Calculated properties

SnCl2 (Fm-3m)
functional: r2SCAN+rVV10
atomic volume: 27.0 A^3/atom
lab value: SnCl2 (Pnma): volume = 26.49 Å³/atom (diffraction)